Crystal & Symmetry & Theory & Volume [Å³ per atom] & expt. \\
\hline
cubic Pd$_2$Si & No. 225 & DFT-LDA & 14.8 & Pd2Si (P-62m): volume = 13.94 Å³/atom (diffraction) \\
trigonal MoSTe & No. 164 & PBE+D3(BJ) & 20.6 & - \\